thallium selenate (Tl2SeO4) in No. 62; r²SCAN; crystal cohesive energy: 3.47 eV atom⁻¹
B19 TiPt; revPBE; spin moment at the Ti site: 0.00 Bohr magnetons
TaCl5 in C2/m; r²SCAN+D4; volume per atom: 27.2 Å³ per atom; vs observed: volume 26.38 Å³/atom (193 K, diffraction)
BaSnS2 in No. 14; RPBE (remark: it relaxed far from the starting structure); calculated minimum direct band gap: 1.72 eV; vs observed: band gap 2.4 eV (monoclinic)